Q: What does HSE give for the (110) surface plane of tetragonal Fe5Pt3Pd2 (P4/mmm, #123) (7.6 Å thick film)?
A: The magnetic moment is 1.9 μB/atom.

Q: What does LDA give for the (10-10) surface plane of trigonal Zr6CN2 (P-31m, #162) (4.9 Å thick film)?
A: The DOS near EF (about ±0.2 eV) is 0.915 states/eV per atom.

Task: estimate the r²SCAN result for the (100) surface of LaCoIrGe2 (I-4m2) (4.1 Å film).
Answer: E_vac − EF 4.0 eV

As measured, Cu3V2O8 (P-1) has a band gap of 2.18 eV (powder, diffuse reflectance).
Task: estimate the PBEsol0 result for α-Cu3V2O8 (P-1, #2).
Answer: computed largest spacing between adjacent energy levels near the Fermi level 3.493 eV, computed occupied-unoccupied gap 3.493 eV and largest local spin magnetic moment μ_spin 0.764 Bohr magnetons

Task: estimate the HSE result for the (101) surface plane of tetragonal NbRh (P4/mmm, #123) (9.1 Å thick film).
Answer: E_vac − EF 4.5 eV

Task: estimate the HSE12s result for trigonal Y3IrPtAgIn3 (P3, #143).
Answer: DOS near EF (about ±0.4 eV) 0.453 states/eV per atom

Q: What does HSE give for a Cu(Mg) center in cubic Ca4MgAu (F-43m, #216) (1-in-4 replacement)?
A: The DOS near EF (about ±0.4 eV) is 0.699 states/eV per atom.

Q: What does r²SCAN give for a neutral v(Pt) center (site 4 of 4) in tetragonal Pt9Zn2Sn (P4/mmm, #123) (cell size N_atoms = 24)?
A: The DOS near EF (about ±0.4 eV) is 0.648 states/eV per atom.

Q: What does HSE give for the (110) surface plane of tetragonal Hf3Zn2 (P4/mmm, #123) (9.1 Å thick film)?
A: The DOS near EF (about ±0.2 eV) is 0.672 states/eV per atom.

Q: What does HSE give for a neutral H(i) center in orthorhombic Pt7Cu5 (Pmm2, #25) (cell size N_atoms = 36)?
A: The DOS near EF (about ±0.4 eV) is 0.445 states/eV per atom.

Q: What does r²SCAN-L give for cubic ScNbRuRh (F-43m, #216)?
A: The DOS near EF (about ±0.2 eV) is 0.839 states/eV per atom and the average electron speed at the Fermi level is 3.129 10⁵ m/s.

Q: What does vdW-DF-cx give for a Hf(Ti) center in tetragonal TiRu2NiAl2 (P4mm, #99) (1-in-4 replacement) (remark: doubtful: it includes the strain energy of another functional's geometry)?
A: The substitution energy is 0.3 eV.

In the lab, SnS2 (P-3m1) shows an ionisation energy of 6.44 eV (single crystal, 300 K, slight surface contamination, possible band bending, XPS).
Task: estimate the r²SCAN+rVV10 result for a two-dimensional structure of rhombohedral SnS2 (R-3m, #166) (thickness of 2 layers).
Answer: ionization potential (IP) 7.1 eV

Q: What does HSE give for the (100) surface plane of tetragonal Nb2Fe (I4/mmm, #139) (6.2 Å thick film)?
A: The E_vac − EF is 3.8 eV.

Task: estimate the PET-MAD-S 1.6 (machine-learned potential) result for hexagonal Y6GaAs2 (P-62m, #189) (remark: doubtful: the cell is unstable against strain in DFT).
Answer: modulus of rigidity (Hill average) 33.57 GPa, aggregate Young's modulus Y (VRH) 85.54 GPa, single-crystal elastic constant C11 102.0 GPa, single-crystal elastic constant C12 50.53 GPa, single-crystal elastic constant C13 42.22 GPa and single-crystal elastic constant C33 94.80 GPa

Q: What does r²SCAN give for the (110) surface of WMo9 (P4/mmm) (8.9 Å film)?
A: The computed VBM–CBM gap is 0.0 eV.

Task: estimate the r²SCAN+D3(BJ) result for a two-dimensional structure of monoclinic Sb2SSeTe (C2/m, #12) (thickness of 3 layers).
Answer: average nearest-neighbor distance 2.825 angstrom, separation of the outermost nuclei along the surface normal 26.71 angstrom and average layer spacing d_avg 9.854 angstrom

Q: What does r²SCAN give for a Te(P) center (site 5 of 5) in triclinic Ga5AlP5As (P1, #1) (1-in-10 replacement)?
A: The substitution energy is 1.5 eV.

Task: estimate the HSE result for a neutral v(N) center in monoclinic CaAsN (P21/m, #11) (cell size N_atoms = 48) (remark: doubtful: the cell isn't fully relaxed).
Answer: computed occupied-unoccupied gap 0.000 eV

Task: estimate the GGA-PBEsol result for tetragonal Co8Fe4Si3Ge (P4/mmm, #123) (remark: doubtful: the cells may differ in a second way, such as a distortion that only some of them made, so their differences needn't come from the stated change).
Answer: DOS near EF (about ±0.4 eV) 0.763 states/eV per atom, spin polarisation in the vicinity of the Fermi level -45.66 % and alloy formation enthalpy from the Pm-3m parent compounds Co2FeSi and Co2FeGe -7.211 meV atom⁻¹

Task: estimate the HSE result for an As(Se) center in tetragonal AuGaSe2 (P42/m, #84) (1-in-16 replacement).
Answer: substitution energy 1.9 eV

Task: estimate the HSE result for orthorhombic Ga2Al3As4Sb (Imm2, #44).
Answer: mean atomic volume 24 Å3/atom

Q: What does GGA-PBEsol give for a Se(Si) center in eulytite (Bi4Si3O12) (1-in-6 replacement) (remark: doubtful: two programs disagree under PBEsol)?
A: The substitution energy is 7.4 eV.

Task: estimate the GGA-PBEsol result for BaCu2InSe2S2 (Fmm2).
Answer: DOS near EF (about ±0.4 eV) 0.322 states/eV per atom and alloy formation enthalpy from the I-42m parent compounds BaCu2InS4 and BaCu2InSe4 12.33 meV atom⁻¹